Compound & Space group & Case & experiment & Theory & Average volume per atom [Å³/atom] \\
\hline
CaLaNi2Si4 & Amm2, orthorhombic & - & - & hybrid DFT (HSE06) & 17.3 \\
SbGa2Al2N5 & R3m, rhombohedral & - & - & hybrid DFT (HSE06) & 11.9 \\
hexagonal perovskite barium nickelate & - & +0.75% biaxial strain in the (10-10) plane & unstrained BaNiO3 (P63/mmc): volume 13.20 Å³/atom (diffraction) & r2SCAN+rVV10 & 13.1 \\
wurtzite gallium nitride & - & - & volume 11.52 Å³/atom (diffraction) & GFN1-xTB (tight binding) & 13.0 \\
LaGaAl & P-6m2, hexagonal & - & - & hybrid DFT (HSE06) & 24.6 \\
GaScIn2N4 & Cm, monoclinic & +2% biaxial strain in the (100) plane & - & DFT (PBEsol) & 11.8 \\
NiAs-type titanium monosulfide & - & -0.8% biaxial strain in the (10-10) plane & unstrained TiS (P63/mmc): volume 15.18 Å³/atom (diffraction) & DFT (r2SCAN) & 14.7 \\
vacancy-ordered double perovskite cesium titanium iodide & - & - & - & BLYP & 50.2 \\
Sr2SeI2 & P-3m1, trigonal & - & - & rVV10 & 38.8 \\
B3As2Sb & I-4m2, tetragonal & -2% biaxial strain in the (001) plane & - & PET-OMAD-S (machine-learned potential) & 14.6 \\
SrPb2SnO & P4/mmm, tetragonal & - & - & SCAN+rVV10 & 25.1 \\
K3BAsP & Cc, monoclinic & - & - & vdW-DF & 31.4 \\
Ca2Zn4S2TeSe3 & C2, monoclinic & - & - & SevenNet-l3i5+D3(BJ) (machine-learned potential) & 25.9 \\
SiSn & Pnnm & - & - & PET-OMAD-S (machine-learned potential) & 26.7 \\
Mg3Y2Sc & P4/mmm, tetragonal & - & - & DFT (PBEsol) & 25.3 \\
RuGa2Al6 & P-62m & - & - & DFT (r2SCAN) & 15.8 \\
WVSi4 & P4/nmm, tetragonal & - & - & hybrid DFT (HSE06) & 12.9 \\
Ca4MgTe3S2 & Imm2, orthorhombic & - & - & DFT (LDA) & 26.1 \\
BaTaNbO6 & Cm, monoclinic & -0.75% uniaxial strain along [001] & - & r2SCAN+SOC & 15.6 \\
Na2CuPS4 & I-4 & - & - & DFT (r2SCAN) & 20.9 \\
KAuS & Pnma, orthorhombic & - & KAuS (Cmcm): volume 26.89 Å³/atom (diffraction) & DFT (PBEsol) & 30.6 \\
2H-tantalum disulfide & - & - & volume 19.18 Å³/atom (diffraction) & DFT (LDA) & 17.8 \\
Mg3TaPd4 & P4/mmm, tetragonal & - & - & hybrid DFT (HSE06) & 15.8 \\
Hf2SnSe6 & P-3m1 & +0.5% biaxial strain in the (0001) plane & - & rVV10 & 26.5 \\